First-principles data

According to DFT-r2SCAN, the yttrium tungsten oxide YWO4 [Cmmm] (under biaxial strain of +3% in the (010) plane) has an a-axis lattice constant of 7.011 Å, a cell parameter along the b axis of 6.852 Å, a lattice constant c of 3.404 Å, a density ρ of 6.839 g/cm³, an avg. NN distance rNN of 2.024 Å and a shortest W–X distance (X in the first shell) of 1.918 Å. According to DFT-PBEsol, U3As4 [I-43d] has an a-axis lattice constant of 8.365 Å, a density ρ of 11.50 g/cm³ and an avg. NN distance rNN of 2.861 Å. Measurements on it find a = 8.507 Å (Th3P4 type). At the DFT-r2SCAN level, the Nb-W-Mo compound NbW2Mo8 [C2/m] (under biaxial strain of +1.2% in the (001) plane) shows an a-axis lattice constant of 13.22 Å, a cell parameter along the b axis of 4.534 Å, a lattice constant c of 6.865 Å, a density ρ of 11.50 g/cm³, an avg. NN distance rNN of 2.705 Å and a shortest Nb–X distance (X in the first shell) of 2.724 Å. According to DFT-HSE06, ZnHgMg2Se3S [Cm] (at a pressure of 4.5 GPa) has an a-axis lattice constant of 8.146 Å, a cell parameter along the b axis of 8.181 Å, a lattice constant c of 6.953 Å, a density ρ of 5.146 g/cm³, an avg. NN distance rNN of 2.400 Å and a shortest Se–X distance (X in the first shell) of 2.416 Å. At the DFT-r2SCAN level, ordered Ta1.5Nb0.5O3 [P-1] shows an a-axis lattice constant of 6.715 Å, a cell parameter along the b axis of 6.726 Å, a lattice constant c of 6.737 Å, a density ρ of 8.878 g/cm³, an avg. NN distance rNN of 2.022 Å and a shortest Nb–X distance (X in the first shell) of 2.103 Å. At the DFT-PBEsol level, the Co-Cu-In compound Co4CuIn [F-43m] (parallel spins) shows an a-axis lattice constant of 6.683 Å, a density ρ of 9.214 g/cm³ and an avg. NN distance rNN of 2.492 Å. According to HSE06+D3, the calcium aluminum telluride Ca2Al2Te5 [P-3m1] (under biaxial strain of +0.8% in the (0001) plane) has an a-axis lattice constant of 4.363 Å, a lattice constant c of 18.19 Å, a density ρ of 4.275 g/cm³, an avg. NN distance rNN of 2.757 Å, a shortest Te–X distance (X in the first shell) of 2.503 Å and a longest Te–X distance (X = first-shell neighbor) of 3.145 Å. At the DFT-r2SCAN level, LiLa2RuO6 [P21/c] (-2% uniaxial strain along [100]) shows an a-axis lattice constant of 5.434 Å, a cell parameter along the b axis of 5.706 Å, a lattice constant c of 9.554 Å, a density ρ of 6.554 g/cm³, an avg. NN distance rNN of 2.055 Å and a shortest Ru–X distance (X in the first shell) of 1.950 Å. In experiments on LiLa2RuO6 (P21/c), a = 5.556, b = 5.598 Å (powder, 300 K, neutron diffraction, on the paper's own axes).